According to GGA-PBEsol, a Mn2Fe3(001) slab (C2/m) (t_film = 4.4 Å) has a surface formation energy of 3.1 J/m2.
According to HSE06 hybrid DFT, the (10-11) facet of boron subarsenide (B6As) (R-3m) (t_film = 9.7 Å) (remark: doubtful: the step to a band edge, which was taken from another method's bands, may not hold here) has a calculated band gap of 0.7 eV. When bulk B6As (R-3m) is measured, the band gap is 3.37 eV (294 K, photoluminescence).